Within r2SCAN0, rutile GeO2 is found to have a calculated lowest direct bandgap of 5.43 eV, a mass density of 6.40 g/cm³ and an energy relative to competing phases of -552 meV atom⁻¹. Experimentally, it has a band gap of 4.68 eV (rutile) and a density of 6.2777 g/cm³ (rutile, 298 K, X-ray density). TaO2F in P-6m2, hexagonal was studied in HSE, where its calculated lowest direct bandgap equals 4.93 eV. In experiments on TaO2F (Pm-3m), the optical gap is 4.1 eV (powder, diffuse reflectance). Within HSE, GaTe in R3m is found to have a calculated lowest direct bandgap of 1.57 eV and a calculated band gap with SOC of 1.15 eV. Measurements on GaTe (P63/mmc) find a smallest direct gap of 1.45 eV (film, optical transmission). Measurements on GaTe (layered, C2/m) find a band gap of 1.66 eV (300 K). Within HSE, AuTaNb2O8 in C2/c is found to have a calculated lowest direct bandgap of 3.06 eV and a calculated band gap with SOC of 2.66 eV. ReI3 in Pmmn was studied in HSE, where its calculated lowest direct bandgap equals 1.05 eV and its calculated band gap with SOC equals 0.80 eV. Be11CuSe12 in Fdd2, orthorhombic was studied in r2SCANh, where its calculated lowest direct bandgap equals 0.71 eV, its mass density equals 3.89 g/cm³ and its energy relative to competing phases equals 336 meV atom⁻¹. CuLaSrS3 in Pnma, orthorhombic was studied in HSE, where its calculated lowest direct bandgap equals 2.39 eV and its calculated band gap with SOC equals 2.39 eV. In experiments on CuLaSrS3 (alloy, Pnma), the band gap is 1.86 eV (diffuse reflectance). NaCs2AsO3 in P213, cubic was studied in HSE, where its calculated lowest direct bandgap equals 3.78 eV. Within HSE, Ga2O3 in P-3m1 is found to have a calculated lowest direct bandgap of 2.37 eV. Experimentally, Ga2O3 (β, C2/m) has a smallest direct gap of 4.9 eV (ARPES). AgBeAlTe3 in Cc was studied in HSE, where its calculated lowest direct bandgap equals 2.11 eV. Within HSE, Be2MgP2 in P-3m1, trigonal is found to have a calculated lowest direct bandgap of 3.51 eV. TiLa2O5 in Pnma, orthorhombic was studied in HSE, where its calculated lowest direct bandgap equals 5.33 eV, its calculated band gap with SOC equals 5.19 eV, its mass density equals 5.47 g/cm³ and its energy relative to competing phases equals -38 meV atom⁻¹. In the lab, it shows a density of 5500 kg/m³.